At the r2SCAN meta-GGA level, thorite (O4SiTh) shows a theoretical band gap E_g of 5.6 eV.
At the r2SCAN meta-GGA level, AuCdSb (F-43m) shows a theoretical band gap E_g of 0.0 eV.
At the r2SCAN+rVV10 level, CuRbSe (P63/mmc) shows a theoretical band gap E_g of 0.6 eV.
At the HSE06 hybrid DFT level, H6LuReSr (F-43m) shows a theoretical band gap E_g of 3.0 eV.
At the HSE06 hybrid DFT level, LiMgSb2Y (P3m1) shows a theoretical band gap E_g of 0.9 eV.
At the r2SCAN meta-GGA level, Na2Be4O5 (Cm) shows a theoretical band gap E_g of 3.4 eV.
According to r2SCAN meta-GGA, BLiMgS3 (P6322) has a theoretical band gap E_g of 1.3 eV.
According to r2SCAN+rVV10, HI (P-4) has a theoretical band gap E_g of 3.7 eV.
According to HSE06 hybrid DFT, RaPbW2O8 (I-4) has a theoretical band gap E_g of 5.1 eV.
According to HSE06 hybrid DFT, IIrTe (C2/m) has a theoretical band gap E_g of 1.2 eV.
At the HSE06 with spin-orbit coupling level, F6Fr2NaY (Fm-3m) shows a theoretical band gap E_g of 8.0 eV.
According to HSE06 hybrid DFT, KNO3 (C2/c) has a theoretical band gap E_g of 5.2 eV.
According to GGA-PBE, Li2Pb (Cmcm) has a theoretical band gap E_g of 0.0 eV.
At the DD-RSH-CAM with spin-orbit coupling level, Br6Pb2Sn (C2/m) shows a theoretical band gap E_g of 2.7 eV.
According to G0W0 with spin-orbit coupling, O5ReTl3 (I4mm) has a theoretical band gap E_g of 3.1 eV.
At the HSE06 hybrid DFT level, Ba3Lu2O5Te (P4/mmm) shows a theoretical band gap E_g of 3.0 eV.
At the HSE06 hybrid DFT level, BiAlTe3 (P63mc) shows a theoretical band gap E_g of 1.5 eV.
At the HSE06 hybrid DFT level, BiO8SmV2 (I-4m2) (remark: 4f levels left out) shows a theoretical band gap E_g of 4.2 eV.
At the DD-r2SCANH with spin-orbit coupling level, SrBiO2Br (Cmcm) shows a theoretical band gap E_g of 5.0 eV.
According to r2SCAN+rVV10, I3RbY (P6322) has a theoretical band gap E_g of 0.0 eV.
According to r2SCAN meta-GGA, B8CaCdO14 (Pm) has a theoretical band gap E_g of 4.1 eV.
According to HSE06 hybrid DFT, Li3ClF6 (Cmmm) has a theoretical band gap E_g of 3.7 eV.
According to r2SCANh, Ge2SbP3 (Pnma) has a theoretical band gap E_g of 1.9 eV.
According to HSE06 hybrid DFT, CaSiN2 (Cc) has a theoretical band gap E_g of 5.1 eV. Experimentally, CaSiN2 (Pbca) has an optical gap of 4.5 eV (at an unstated temperature, by diffuse reflectance).
At the HSE06 hybrid DFT level, KNaAgBi (P4/nmm) shows a theoretical band gap E_g of 0.0 eV.
At the an optimally tuned hybrid with spin-orbit coupling level, Al5AsO9 (Cmc21) shows a theoretical band gap E_g of 7.6 eV.
According to HSE06 hybrid DFT, Nowotny–Juza LiNZn has a theoretical band gap E_g of 1.8 eV. When LiNZn (F-43m) is measured, the band gap is 1.91 eV (at an unstated temperature).
At the DD-RSH-CAM with spin-orbit coupling level, InSn2Br5 (I4/mcm) shows a theoretical band gap E_g of 3.1 eV.
According to r2SCAN+rVV10, LiMgN (R-3m) has a theoretical band gap E_g of 2.1 eV. As measured, LiMgN (alloy, Fm-3m) has a band gap of 3.2 eV (photoacoustic spectroscopy).
According to HSE06 hybrid DFT, SiN (Pbca) has a theoretical band gap E_g of 3.4 eV.
According to HSE06 hybrid DFT, Br5Li4ScTe (C2/m) has a theoretical band gap E_g of 2.9 eV.
According to HSE06 hybrid DFT, MgCd2MnTe4 (I-42m) has a theoretical band gap E_g of 2.3 eV.